| Compound | Space group | Case | Functional | Remark | Result | experiment |
|---|---|---|---|---|---|---|
| LaP | Pm-3m | - | N12 | - | volume 22.5 Å3/atom | LaP (Fm-3m): volume 27.18 Å³/atom (diffraction) |
| RbMgCuTe2 (rubidium magnesium copper telluride) | #119 | +3% strain applied along the [110] axis | DFT-PBEsol | - | volume 29.2 Å3/atom | - |
| Ni-Pd-Cu-Sn compound Ni2Pd4Cu3Sn3 | #156 | at a pressure of 2 GPa | DFT-r2SCAN | - | dilatation ΔV/V -1.241 % | - |
| MgTi3N | Pm-3m | - | RPA@PBEsol | doubtful: it includes the strain energy of another functional's geometry | heat of formation -0.70 eV/atom | - |